Within DFT-PBEsol, BaCuSnSb in Cmcm is found to have a lowest zone-center optical phonon frequency (negative if imaginary) of 23.98 1/cm.

RbNaLi2Se2 in P4mm (on the lattice of RbNaLi2S2) was studied in DFT-PBEsol, where its average nearest-neighbor distance equals 2.709 angstrom and its mean bond length between the Se site and its 4 nearest neighbours equals 2.534 angstrom.

Within DFT-PBEsol, VTa2NbC4 in Pmmm is found to have a volume per atom of 10.5 Å³/atom.

Within DFT-r2SCAN, HfSnO4 in Cmmm (+0.5% isotropic strain within the (001) plane) is found to have a calculated band gap of 3.01 eV.

Within SOGGA, TaCuAl in Imma is found to have a density of states N(E) averaged over approximately E_F ± 0.2 eV of 0.516 states/eV per atom.

Within MACE-MPA-0 (machine-learned potential), BaPdGe3 in I4mm is found to have a volume per atom of 22.5 Å³/atom.

AlN (aluminum nitride) was studied in DFT-PBEsol, where its volume per atom equals 10.5 Å³/atom. When it is measured, the volume is 10.43 Å³/atom (diffraction).

Within rev-vdW-DF2, ZnBi2Te in R3m is found to have a lowest zone-center optical phonon frequency (negative if imaginary) of 23.96 1/cm.

Hf2NS in P63/mmc was studied in DFT-r2SCAN, where its formation energy from the elements equals -1.66 eV atom⁻¹.

Within LAK, InBPAs in Pmm2 (remark: doubtful: the gap is so narrow that the bands may be crossed or inverted) is found to have a calculated band gap of 0.11 eV.

Al4CoNi in P2/m was studied in LAK, where its density of states N(E) averaged over approximately E_F ± 0.4 eV equals 0.260 states/eV per atom.

Within DFT-r2SCAN, Ba4ZnIn in P4/mmm (with the lattice vectors of Sr4ZnIn) is found to have an average nearest-neighbor distance of 3.433 angstrom and an average distance from the Ba site to its first coordination shell of 3.825 angstrom.